formula; symmetry; functional; remark; result; experiment
Co2VGe; Fm-3m; r2SCAN; -; "maximum local moment m_max 1.20 μB; magnetization 0.75 T; magnitude of the spin polarization at the Fermi level 100 %; FM stabilisation energy against the most favourable competing order 94 meV per magnetic atom"; -
VMnB; Cmcm; r2SCAN; -; "maximum local moment m_max 3.10 μB; magnetization 0.00 T; magnitude of the spin polarization at the Fermi level 0.0 %; FM stabilisation energy against the most favourable competing order -76 meV per magnetic atom"; -
monoclinic Cd₂MnUO₆; C2/c, #15; PBE+U; -; "maximum local moment m_max 4.23 μB; magnetization 0.00 T; FM stabilisation energy against the most favourable competing order -1 meV per magnetic atom"; -
La2CuRhO6; P21/c; r2SCAN; -; "maximum local moment m_max 0.79 μB; magnetization 0.19 T; magnitude of the spin polarization at the Fermi level 100 %; FM stabilisation energy against the most favourable competing order 22 meV per magnetic atom"; -
trigonal FeNi₂Al₃; P3̄m1, #164; r2SCAN; -; "maximum local moment m_max 1.55 μB; magnetization 0.00 T; magnitude of the spin polarization at the Fermi level 0.0 %; FM stabilisation energy against the most favourable competing order -13 meV per magnetic atom"; -
monoclinic AgNiF₄; P2/c, #13; r²SCAN+U; the magnetic order is undecided; "maximum local moment m_max 1.70 μB; magnetization 0.00 T; FM stabilisation energy against the most favourable competing order 0.0 meV per magnetic atom"; -
monoclinic ordered Cs₀.₅Rb₀.₅CuCl₃; P2/c, #13; r²SCAN+rVV10; -; "maximum local moment m_max 0.58 μB; magnetization 0.00 T; FM stabilisation energy against the most favourable competing order -3 meV per magnetic atom"; -
orthorhombic MnPdF₄; Pnc2, #30; r²SCAN+U; -; "maximum local moment m_max 4.21 μB; magnetization 0.00 T; FM stabilisation energy against the most favourable competing order -9 meV per magnetic atom"; -
La2MnGaO6; P21/c; r²SCAN+rVV10; -; "maximum local moment m_max 3.22 μB; magnetization 0.00 T; FM stabilisation energy against the most favourable competing order -1 meV per magnetic atom"; -
tetragonal RbCoCl₄; I4₁/a, #88; r²SCAN+U; the magnetic order is undecided; "maximum local moment m_max 2.88 μB; magnetization 0.00 T; FM stabilisation energy against the most favourable competing order 0.0 meV per magnetic atom"; -
orthorhombic DyCrB₄; Pbam, #55; PBEsol; 4f moments left out; "maximum local moment m_max 0.72 μB; magnetization 0.00 T; FM stabilisation energy against the most favourable competing order -20 meV per magnetic atom"; -
Sr2MnAlO5; Ima2; r²SCAN+U; -; "maximum local moment m_max 3.28 μB; magnetization 0.00 T; FM stabilisation energy against the most favourable competing order -9 meV per magnetic atom"; -
tetragonal ZrMnFeIr₅; P4/mmm, #123; r2SCAN; -; "maximum local moment m_max 3.47 μB; magnetization 0.00 T; magnitude of the spin polarization at the Fermi level 0.0 %; FM stabilisation energy against the most favourable competing order -155 meV per magnetic atom"; -
ilmenite-type CoMnO₃; -; PBE; -; "maximum local moment m_max 2.34 μB; magnetization 0.00 T; magnitude of the spin polarization at the Fermi level 100 %; FM stabilisation energy against the most favourable competing order -85 meV per magnetic atom"; saturation magnetisation 0.161 T (ilmenite, 298 K)
BaCoN; P42/mmc; r2SCAN; -; "maximum local moment m_max 1.47 μB; magnetization 0.00 T; magnitude of the spin polarization at the Fermi level 0.0 %; FM stabilisation energy against the most favourable competing order -329.4 meV per magnetic atom"; -
tetragonal K₃Co₄O₈; P4mm, #99; r²SCAN+U; -; "maximum local moment m_max 2.63 μB; magnetization 0.01 T; magnitude of the spin polarization at the Fermi level 30 %"; -
cubic K₂FeIO₆; Fm3̄m, #225; r²SCAN+rVV10; -; "maximum local moment m_max 3.85 μB; magnetization 0.00 T; FM stabilisation energy against the most favourable competing order -101 meV per magnetic atom"; -
monoclinic FeGeO₃(OH); P2₁, #4; r²SCAN+U; -; "maximum local moment m_max 3.94 μB; magnetization 0.00 T; FM stabilisation energy against the most favourable competing order -65.4 meV per magnetic atom"; -
tetragonal Li₄MnCl₆F; I4̄m2, #119; r2SCAN; -; "maximum local moment m_max 3.66 μB; magnetization 0.18 T; FM stabilisation energy against the most favourable competing order 5 meV per magnetic atom"; -
monoclinic NbVBr₆; C2, #5; r²SCAN+U+rVV10; the magnetic order is undecided; "maximum local moment m_max 2.48 μB; magnetization 0.00 T; FM stabilisation energy against the most favourable competing order -1 meV per magnetic atom"; -
GaCrS2; R-3m; PBE; -; "maximum local moment m_max 2.77 μB; magnetization 0.48 T; magnitude of the spin polarization at the Fermi level 89 %; FM stabilisation energy against the most favourable competing order 11 meV per magnetic atom"; -
orthorhombic AlCrVO₄; Imma, #74; r²SCAN+U; -; "maximum local moment m_max 2.38 μB; magnetization 0.00 T; FM stabilisation energy against the most favourable competing order -212 meV per magnetic atom"; -
orthorhombic Na₂TlGdO₄; Fmmm, #69; r2SCAN; -; "maximum local moment m_max 6.83 μB; magnetization 0.00 T; FM stabilisation energy against the most favourable competing order -2 meV per magnetic atom"; -
tetragonal CePt₅P; P4/mmm, #123; r2SCAN; -; "maximum local moment m_max 0.30 μB; magnetization 0.03 T; magnitude of the spin polarization at the Fermi level 40 %; FM stabilisation energy against the most favourable competing order 0.4 meV per magnetic atom"; -
triclinic V₃Cl₅F; P1̄, #2; r²SCAN+U+rVV10; -; "maximum local moment m_max 2.44 μB; magnetization 0.00 T; FM stabilisation energy against the most favourable competing order -72 meV per magnetic atom"; -
tetragonal CsMnF₄; P4/mbm, #127; r²SCAN+rVV10; the magnetic order is undecided; "maximum local moment m_max 3.25 μB; magnetization 0.47 T; FM stabilisation energy against the most favourable competing order 0.0 meV per magnetic atom"; CsMnF4 (phase not stated): ordered moment 4.04 μB (powder, for Mn, neutron diffraction)
tetragonal MnRhP; P4/nmm, #129; r²SCAN+rVV10; -; "maximum local moment m_max 2.54 μB; magnetization 0.00 T; magnitude of the spin polarization at the Fermi level 0.0 %; FM stabilisation energy against the most favourable competing order -50.2 meV per magnetic atom"; MnRhP (P-62m): saturation moment per atom 1 μB (4.2 K, magnetization)
Ba3Fe4MoO12; R3; r²SCAN+U; -; "maximum local moment m_max 3.72 μB; magnetization 0.00 T; FM stabilisation energy against the most favourable competing order -312 meV per magnetic atom"; -
orthorhombic barium monoferrite; Ima2, #46; r²SCAN+U; -; "maximum local moment m_max 3.65 μB; magnetization 0.00 T; FM stabilisation energy against the most favourable competing order -319.7 meV per magnetic atom"; BaFe2O4 (gamma, stuffed tridymite, orthorhombic Cmc2_1, Cmc21): ordered moment 3.74 μB (for Fe, 300 K, neutron powder diffraction)
monoclinic Li₂Mg₄NiMnO₈; C2/m, #12; r²SCAN+rVV10; -; "maximum local moment m_max 2.68 μB; magnetization 0.42 T; FM stabilisation energy against the most favourable competing order 38 meV per magnetic atom"; -
tetragonal BaMn₂N₂; I4/mmm, #139; r2SCAN; -; "maximum local moment m_max 3.28 μB; magnetization 0.00 T; FM stabilisation energy against the most favourable competing order -669.8 meV per magnetic atom"; -
orthorhombic Na₃MnO₄; Pmn2₁, #31; r²SCAN+rVV10; the magnetic order is undecided; "maximum local moment m_max 1.47 μB; magnetization 0.20 T; FM stabilisation energy against the most favourable competing order 0.0 meV per magnetic atom"; -